{"formula": "LiMg14MnO16", "sg": "Pmmm", "xc": "r²SCAN + spin-orbit coupling", "MCA constant [MJ/m³]": 0.015, "magnetocrystalline anisotropy (MCA) [meV per magnetic atom]": 0.027}
{"formula": "wolframite-type ScNbO4", "sg": "P2/c", "case": "Ti on Nb's site, in the growth that favours it most", "xc": "r²SCAN with HSE06 band edges", "remark": "further charges may be stable", "defect formation energy at the valence band maximum (q = +3) [eV]": -1.03, "defect formation energy at the valence band maximum (q = +2) [eV]": -0.17, "defect formation energy at the valence band maximum (q = +1) [eV]": 0.62, "defect formation energy at the valence band maximum (q = 0) [eV]": 1.86, "defect formation energy at the valence band maximum (q = -1) [eV]": 2.87}
{"formula": "Sr2AlMoO6", "sg": "I4/mmm", "xc": "r²SCAN+U", "root mean square atomic displacement (O, ∥ c, 298 K) [Å]": 0.085, "rms vibrational amplitude of oxygen in a direction perpendicular to c at 298 K [Å]": 0.084}
{"formula": "SiO2–TiY interface", "xc": "DFT (r2SCAN)", "remark": "a learned potential made the glass; the effective work function missed its lab check", "work of separation W_sep without relaxation [J/m2]": 2.524}
{"formula": "LaPdAuSn2", "sg": "I-4m2", "xc": "DFT (r2SCAN)", "EFG tensor eigenvalue Vzz for La [×10²¹ V/m²]": -0.22, "La quadrupolar coupling magnitude [MHz]": 1.12, "highest nuclear quadrupole resonance frequency of lanthanum [MHz]": 0.239}
{"formula": "BiSb3Te6", "sg": "R3m", "xc": "HSE06 + spin-orbit coupling", "σcc/τ at zero doping and T = 300 K [×10¹⁸ per Ω m s]": 0.073, "σcc/τ at zero doping and T = 600 K [×10¹⁸ per Ω m s]": 0.62, "σcc/τ at zero doping and T = 900 K [×10¹⁸ per Ω m s]": 1.5}
{"formula": "monoclinic copper germanium sulfide", "sg": "Cc", "case": "r²SCAN-relaxed geometry", "experimental value": "band gap = 1.59 eV (exciton photoluminescence)", "xc": "G0W0 from r²SCAN, plus r²SCAN's shift by spin-orbit coupling", "calculated direct gap Eg^dir [eV]": 1.02}
{"formula": "NbSbO4", "sg": "Pna21", "case": "Cl on O's site, site 4a at 0.08 0.7 0.44, in the growth that favours it most", "xc": "r²SCAN with HSE06 band edges", "remark": "further charges may be stable", "E_form (EF at midgap) [eV]": 0.87}
{"formula": "Cu2AuZnAl", "sg": "P21/m", "xc": "DFT (r2SCAN)", "EFG tensor eigenvalue Vzz for Au [×10²¹ V/m²]": 19.2, "EFG asymmetry parameter η at the Au site": 0.56, "Au quadrupolar coupling magnitude [MHz]": 255, "highest nuclear quadrupole resonance frequency of gold [MHz]": 134}
{"formula": "Sc6FeSn2", "sg": "P-62m", "xc": "r²SCAN + spin-orbit coupling", "MCA constant [MJ/m³]": -0.14, "magnetocrystalline anisotropy (MCA) [meV per magnetic atom]": -0.17}
{"formula": "wurtzite zinc oxide", "case": "point defect Cr_Zn, defect formation energy minimized over growth conditions", "xc": "r²SCAN with HSE06 band edges", "remark": "further charges may be stable", "defect formation energy at the valence band maximum (q = +2) [eV]": -2.51, "defect formation energy at the valence band maximum (q = +1) [eV]": -0.73}
{"formula": "Ge3F8", "sg": "P2_1/c", "case": "point defect O_F, 4e site at (0.02, 0.56, 0.36), most favorable growth conditions for the defect", "xc": "r²SCAN+rVV10 with HSE06 band edges", "defect formation energy at the valence band maximum (q = +1) [eV]": -0.22}
{"formula": "Mg4AuIn", "sg": "Pmmm", "case": "Au-197 Moessbauer spectrometry", "xc": "DFT (r2SCAN)", "QS(Au) [mm/s]": 2.59, "EFG tensor eigenvalue Vzz for Au [×10²¹ V/m²]": 22.7, "EFG asymmetry parameter η at the Au site": 0.67}
{"formula": "Sc2IrPt", "sg": "P4/mmm", "xc": "DFT (r2SCAN)", "EFG tensor eigenvalue Vzz for Ir [×10²¹ V/m²]": 7.33, "EFG asymmetry parameter η at the Ir site": 0.00}
{"formula": "tetragonal Pb2ZrTiO6 (110) [perovskite (100)]/tetragonal AlInAs2 (001) [zincblende (100)] heterojunction", "xc": "r²SCAN+rVV10 with HSE06 band edges", "Ev(film) - Ev(substrate) [eV]": -2.31, "Ec(film) - Ec(substrate) [eV]": -0.60}
{"formula": "α-germanium telluride", "case": "point defect Mn_Ge, defect formation energy minimized over growth conditions", "xc": "r²SCAN+rVV10 with HSE06 band edges", "defect formation energy at the valence band maximum (q = 0) [eV]": 0.38, "defect formation energy at the valence band maximum (q = -1) [eV]": 1.37}
{"formula": "V6FeRu", "sg": "Pm-3", "xc": "DFT (r2SCAN)", "antiferromagnetic-to-paramagnetic transition temperature [K]": 183, "mean-field ordering temperature [K]": 284}
{"formula": "VNiCuZn", "sg": "P4mm", "xc": "r²SCAN + spin-orbit coupling", "MCA constant [MJ/m³]": -0.060, "magnetocrystalline anisotropy (MCA) [meV per magnetic atom]": -0.018}
{"formula": "CrMnAl2", "sg": "P4mm", "xc": "r²SCAN + spin-orbit coupling", "MCA constant [MJ/m³]": -0.085, "magnetocrystalline anisotropy (MCA) [meV per magnetic atom]": -0.015}
{"formula": "BiRhSbO6", "sg": "P-31c", "xc": "hybrid DFT (HSE06)", "calculated bandgap [eV]": 0.97}
{"formula": "Rh2B", "sg": "Pnma", "xc": "DFT (r2SCAN)", "width of the energy range where the principal components of Re ε differ in sign [eV]": 0.00}
{"formula": "Bi2Te3-type indium(III) telluride", "xc": "r²SCAN + spin-orbit coupling", "remark": "The undoped crystal's own electrons and holes change the coefficient by 10 μV/K or more up to 10²¹ per cm³ at 300 K, up to 10²¹ at 600 K and up to 10²¹ at 900 K, and the second set's often at heavier doping and lower temperature too. Those values hang on the overlap, and on giving electrons and holes the same relaxation time. r2SCAN can close a real gap. HSE06 gives these bands no gap", "undoped Seebeck coefficient at 300 K in the density-of-states scattering model [uV/K]": 4}
{"formula": "CrMnIr2", "sg": "P4/mmm", "xc": "r²SCAN + spin-orbit coupling", "MCA constant [MJ/m³]": -25.6, "magnetocrystalline anisotropy (MCA) [meV per magnetic atom]": -4.3}
{"formula": "MgMoTeO6", "sg": "P21212", "case": "at 300 K", "xc": "r²SCAN+rVV10", "median velocity of phonons carrying heat along the worst-conducting direction [km/s]": 1.5}
{"formula": "RbTeF6", "sg": "R-3m", "xc": "DFT (r2SCAN)", "electron band mass [m_e]": 5.80}
{"formula": "Ni14PtZn", "sg": "Amm2", "xc": "r²SCAN + spin-orbit coupling", "MCA constant [MJ/m³]": 0.28}
{"formula": "tetragonal Cu2ZnSiTe4 (001)/orthorhombic BiInO3 (110) heterojunction", "xc": "r²SCAN+rVV10 with HSE06 band edges", "remark": "this method missed its lab check", "Ec(film) - Ec(substrate) [eV]": -0.24}
{"formula": "Sr3Ir2Ge2", "sg": "Pbcm", "xc": "DFT (r2SCAN)", "EFG tensor eigenvalue Vzz for Ir [×10²¹ V/m²]": 30.7, "EFG asymmetry parameter η at the Ir site": 0.95, "Ir quadrupolar coupling magnitude [MHz]": 606, "highest nuclear quadrupole resonance frequency of iridium [MHz]": 346}
{"formula": "Ni4AuZn5", "sg": "P4/mmm", "case": "197Au Mössbauer spectrum", "xc": "DFT (r2SCAN)", "QS(Au) [mm/s]": 1.65, "EFG tensor eigenvalue Vzz for Au [×10²¹ V/m²]": 15.5, "EFG asymmetry parameter η at the Au site": 0.00}
{"formula": "TiSnO3", "sg": "P2_1/m", "case": "point defect Nb_Ti, defect formation energy minimized over growth conditions", "xc": "r²SCAN+rVV10 with HSE06 band edges", "defect formation energy at the valence band maximum (q = +1) [eV]": -1.14, "defect formation energy at the valence band maximum (q = 0) [eV]": 1.22, "defect formation energy at the valence band maximum (q = -1) [eV]": 3.81}
{"formula": "K6PuO6", "sg": "R-3", "xc": "DFT (r2SCAN)", "calculated band-gap energy (incl. SOC) [eV]": 1.32}
{"formula": "TbSF", "sg": "P4/nmm", "case": "vanadium atom occupying a terbium lattice site", "xc": "DD-RSH-CAM", "remark": "4f levels left out", "(0/-) charge transition level above the VBM [eV]": 1.37, "(0/-) charge transition level below the CBM [eV]": 1.26}